DFT results

* Co₃Cu₃Sn₂ [Pmm2, orthorhombic], -1.2% [100] uniaxial strain: PBEsol calculated band gap Eg 0.00 eV
* In₂GeSiO₇ [Cm, monoclinic], strained +4.5% in shear between [001] and [010]: HSE06@PBE calculated band gap Eg 4.25 eV
* NbRuCuAl [Pmmm, orthorhombic]: LAK calculated band gap Eg 0.00 eV
* pyrite-type RuS2 [Pa-3], -1.5% biaxial strain in the (001) plane: HSE06@PBE calculated band gap Eg 1.66 eV; vs experimental value: RuS2 (pyrite, Pa-3): band gap 1.25 eV (n-type)
* MoSSe [P6₃mc, hexagonal]: HSE06 calculated band gap Eg 1.20 eV; vs experimental value: MoSSe (Janus 1H monolayer, P3m1): optical gap 1.75 eV (monolayer, 77 K, photoluminescence)
* cubic perovskite KNbO₃, +1.2% [111] uniaxial strain: HSE03 calculated band gap Eg 2.47 eV
* MgZnSSe [P3m1, trigonal], biaxially strained by +2% in the (0001) plane: HSE06@PBE calculated band gap Eg 2.57 eV
* GeTiO₄ [I4₁md, tetragonal]: rSCAN calculated band gap Eg 1.77 eV
* MnSO₄ [Cmcm, orthorhombic], magnetic moments reversed on every other (001) plane: PBEsol calculated band gap Eg 2.23 eV
* W₃MoO₁₂ [Pmm2, orthorhombic], biaxially strained by +1.6% in the (001) plane: HSE06 calculated band gap Eg 1.39 eV
* Nb₄TaN₅ [P6̄m2, hexagonal]: PBEsol calculated band gap Eg 0.00 eV
* Hf₂RhGa [Pmmm, orthorhombic]: PBEsol calculated band gap Eg 0.00 eV
* ZnSnCSe [I212121], +1.5% uniaxial strain along [010], other dimensions held: PBEsol+U calculated band gap Eg 0.00 eV
* BScN₂ [P4̄m2, tetragonal]: HSE06 calculated band gap Eg 2.04 eV
* 27R-SiC, +3% [0001] uniaxial strain: HSE06 calculated band gap Eg 2.78 eV; vs experimental value: unstrained SiC (2H, P63mc): band gap 3.2 eV
* In₂S₃ [R3̄m, rhombohedral]: PBE+D3(BJ) calculated band gap Eg 0.51 eV; vs experimental value: In2S3 (beta, tetragonal, I41/amd): band gap 2.0 eV (single crystal, optical absorption)